How well do first-principles methods describe C5H6AgClN4O6 (P-1)?

Volume
- calculated, r2SCAN+rVV10: 10.4 Å³/atom
- experiment: 11.02 Å³/atom (295 K, diffraction)